Simulation summary

We ran HSE06@PBE on chalcopyrite GaAgS2 (110) [I-42d] (4.0 Å film) and found that its calculated Eg is 3.57 eV. In the lab, bulk GaAgS2 (I-42d) shows a band gap of 2.75 eV (298 K). When the (110) surface of SiO2 [C2221] (12.9 Å film) is calculated with r2SCAN, the calculated Eg is 2.92 eV. In experiments on bulk SiO2 (α-quartz, P3121), the band gap is 8.9 eV. We ran PBEsol on monoclinic ordered In0.5Ga0.1Al0.4P [Pm] and found that its calculated Eg is 1.18 eV. In the lab, In0.5Ga0.1Al0.4P (alloy, F-43m) shows a smallest direct gap of 2.38 eV (film, 300 K, contactless electroreflectance). When a two-dimensional (2D) nanosheet of rhombohedral InSe [R3m] (2 layers) is calculated with LDA, the calculated Eg is 0.91 eV. When InSe (R3m) is measured, the band gap is 1.39 eV (nanostructure, 7 layers, 300 K, Photoluminescence). When a sheet of GaS [P-6m2] (1 layer) is calculated with HSE06@PBE, the calculated Eg is 3.33 eV. When GaS (beta-GaS, hexagonal layered, P63/mmc) is measured, the band gap is 2.44 eV (few layers, 10.3 nm, spectroscopic imaging ellipsometry). We ran HSE03 on cubic Al3BAs4 [P-43m] and found that its calculated Eg is 1.07 eV. We ran HSE06@PBE on rhombohedral KAsF6 [R-3] and found that its calculated Eg is 7.99 eV. When the (10-10) surface of ScInN2 [R-3m] (3.8 Å film) is calculated with PBEsol, the calculated Eg is 0.41 eV. We ran HSE06@PBE on tetragonal Al4As3Bi [P-4m2] and found that its calculated Eg is 1.17 eV. When orthorhombic ordered Hg0.5Zn0.5F2 (100) [Cmmm] (14.0 Å film) is calculated with PBE0@PBE, the calculated Eg is 4.31 eV. We ran r2SCAN on orthorhombic Na2SeO4 [Fddd] and found that its calculated Eg is 4.28 eV. When triclinic Pt4Pd2La9 [P1] is calculated with r2SCAN, the calculated Eg is 0.00 eV. When the (110) surface of zinc-blende AlP [F-43m] (11.7 Å film) is calculated with HSE06, the calculated Eg is 2.00 eV. In the lab, bulk AlP (zincblende, F-43m) shows a band gap of 2.45 eV (298 K, indirect). When a two-dimensional (2D) nanosheet of 4H-SnS2 (1 layer) is calculated with revPBE+D3(BJ), the calculated Eg is 1.55 eV. Experiment gives bulk SnS2 (4-layer polytype, P63mc) a band gap of 2.22 eV (optical absorption). When a two-dimensional (2D) nanosheet of BiAs2Sb3Se4Te5 is calculated with vdW-DF-C09, the calculated Eg is 0.53 eV. When monoclinic CoFeSi4 [C2/m] is calculated with WC, the calculated Eg is 0.00 eV. We ran r2SCAN on trigonal ordered Hg0.5Zn0.5Se0.5Te0.5 (11-20) [P3m1] (4.3 Å film) and found that its calculated Eg is 2.41 eV. We ran PBEsol on monoclinic Cu2GeS3 (010) (11.1 Å film) and found that its calculated Eg is 0.46 eV. When bulk Cu2GeS3 (Cc) is measured, the band gap is 1.59 eV (exciton photoluminescence). When a two-dimensional (2D) nanosheet of rhombohedral Sb2Se2Te [R3m] (2 layers) is calculated with PBE+D3(BJ), the calculated Eg is 0.35 eV. We ran RPBE on the (010) surface of Ga2Al2P3As [Cm] (9.8 Å film) and found that its calculated Eg is 1.63 eV. When tetragonal Ga3As2Sb (100) [I-4m2] (8.2 Å film) is calculated with PBE+D3(BJ), the calculated Eg is 0.67 eV. We ran PBE0 on trigonal ordered Hg0.5Zn0.5Se [P3m1] and found that its calculated Eg is 1.44 eV. When the (11-20) surface of Al4AsSb3 [R3m] (8.5 Å film) is calculated with PBE+D3(BJ), the calculated Eg is 0.87 eV. When a two-dimensional (2D) nanosheet of monoclinic BiSb3Te6 [Pm] (1 layer) is calculated with HSE06, the calculated Eg is 1.12 eV. Experimentally, bulk BiSb3Te6 (alloy, R-3m) has a band gap of 0.17 eV (FTIR absorption edge).